Simulation summary

Formula & Space group & System & measured & Method & Remark & Volume [Å³/atom] \\
\hline
BaCa$_3$Pt$_6$Cu$_2$ & R3m & - & - & r2SCAN+rVV10 & - & 18.5 \\
CuGeF$_6$ & P$\bar{3}$1c & - & - & SevenNet-0 (machine-learned potential) & - & 12.1 \\
C$_2$H$_7$ClN$_4$O$_5$ & P2$_1$/c & at 6 GPa & - & rVV10 & - & 7.9 \\
beta-oxygen (O) & - & - & - & HSE06+D3 & - & 19.0 \\
YPd$_5$Se & P4/mmm & -1.5% uniaxial strain along [001] & - & PBEsol & - & 16.7 \\
CaV2O4 & Cmcm & - & CaV2O4 (Pnma): volume = 10.54 Å³/atom (diffraction) & r2SCAN & not the ground state; doubtful & 10.0 \\
Zr$_2$Nb$_2$C$_3$ & C2/m & - & - & PET-OMat-S (machine-learned potential) & - & 13.9 \\
HfTaV2O6 & R3 & - & - & MACE-MPA-0 (machine-learned potential) & not the ground state & 11.9 \\
Mg$_2$CdZnSe$_4$ & I$\bar{4}$2m & - & - & rev-vdW-DF2 & - & 26.2 \\
LaYbH$_2$O$_4$ & Pm & -1.6% biaxial strain in the (100) plane & - & HSE06 & - & 11.5 \\
VCu & P4/mmm & - & - & r2SCAN & - & 12.3 \\
Zr$_2$SiGeO$_8$ & Pmma & - & - & SevenNet-0 (machine-learned potential) & - & 11.0 \\
ZnCd$_7$SeTe$_7$ & Pmm2 & - & - & PBEsol & - & 32.7 \\
PtNi$_2$In & I$\bar{4}$m2 & - & - & r2SCAN & - & 14.0 \\
TaSn$_3$SSe$_7$ & P3m1 & - & - & BEEF-vdW & - & 27.7 \\
Mg$_2$TaPt$_4$Si$_3$ & P$\bar{4}$m2 & - & - & HSE06 & - & 16.8 \\